LiKF2 (space group Cmce) | r2SCAN+rVV10 | volume per atom 14 Å³ per atom
GdCu6O8Cl (space group Fm-3m) | r2SCAN | volume per atom 12 Å³ per atom
VCsCl2F (space group Cmcm) | r2SCAN+rVV10 | volume per atom 25 Å³ per atom
Li5Fe2N4 (space group I222) | r2SCAN | volume per atom 10 Å³ per atom
TaScNiO5 (space group Cmc21) | PBE | volume per atom 13 Å³ per atom
Ca3C6ICl5 (space group R3m) | r2SCAN+rVV10 | volume per atom 21 Å³ per atom
BiLaNa2O4 (space group P2/c) | r2SCAN | volume per atom 15 Å³ per atom
MgCaSi (space group Pnma) | LAK | volume per atom 23 Å³ per atom; vs observed: volume 22.93 Å³/atom (296 K, diffraction)